crystal; symmetry; case; measured; functional; remark; result
MnP-type palladium monosilicide; Pnma; under an applied pressure of 1.5 GPa; PdSi (Pnma) at ambient pressure: volume = 14.51 Å³/atom (diffraction); DFT-PBEsol; -; volume per atom 14.4 Å3/atom
tungsten molybdenum oxide (WMoO6); P4/n; +1.5% (001) biaxial strain; -; HSE06@PBE; -; computed minimum direct band gap 1.781 eV
sodium vanadium oxide (NaVO2); C2/m; +0.5% (001) biaxial strain; NaVO2 (C2/m): a = 5.222, b = 2.975, c = 5.649 Å (powder, 20 K, diffraction, on the paper's own axes); DFT-PBEsol; -; "unit-cell edge length a 5.100 Å; b-axis lattice constant 2.920 Å; c 5.686 Å; mass density 4.362 g/cc; mean nearest-neighbour (NN) spacing 2.091 Å; minimum distance from O to its nearest neighbors 2.013 Å"
MgZn3Te4; Amm2; +0.75% biaxial strain in the (001) plane; -; PET-OMat-S (machine-learned potential); -; volume per atom 31.0 Å3/atom
CGeSiSn; P3m1; -1% (0001) biaxial strain; -; optB88-vdW; -; "N(E) within ~0.2 eV of E_F 0.045 states/eV per atom; E_strained − E_unstrained 2.753 meV per atom; mean in-plane stress (negative in compression) -2.326 GPa"
hexagonal vanadium disilicide; -; ε_biax = -4.5% in the (10-10) plane, all other strains zero; -; PET-OMat-S (machine-learned potential); -; "E_strained − E_unstrained 85.23 meV per atom; mean in-plane stress (negative in compression) -26.43 GPa"
TaMo; Pm-3m; +5.4% shear strain between [001] and [110]; -; rSCAN; -; "N(E) within ~0.2 eV of E_F 0.598 states/eV per atom; mean magnitude of the group velocity on the Fermi surface 7.806 10⁵ m/s; τ_shear 3.566 GPa"
cobalt nickel germanide (CoNiGe2); Pmn21; +1% (001) biaxial strain; -; DFT (LDA); -; "N(E) within ~0.2 eV of E_F 0.373 states/eV per atom; E_strained − E_unstrained 2.250 meV per atom; mean in-plane stress (negative in compression) 2.750 GPa"
GaSb3Se2Te4; -; sheet; -; DFT-PBE; -; computed minimum direct band gap 0.604 eV
CsCl-type CuPd; -; -; -; LAK; doubtful; N(E) within ~0.2 eV of E_F 0.472 states/eV per atom
LaFe4Sb12; Im-3; +2.25% biaxial strain in the (111) plane, other dimensions held; unstrained LaFe4Sb12 (Im-3): band gap = 0 eV (a metal, no gap); PW91; -; computed band gap 0.00 eV
AsIn2Sb; P-4m2; -; -; DFT-PBEsol; -; N(E) within ~0.2 eV of E_F 0.409 states/eV per atom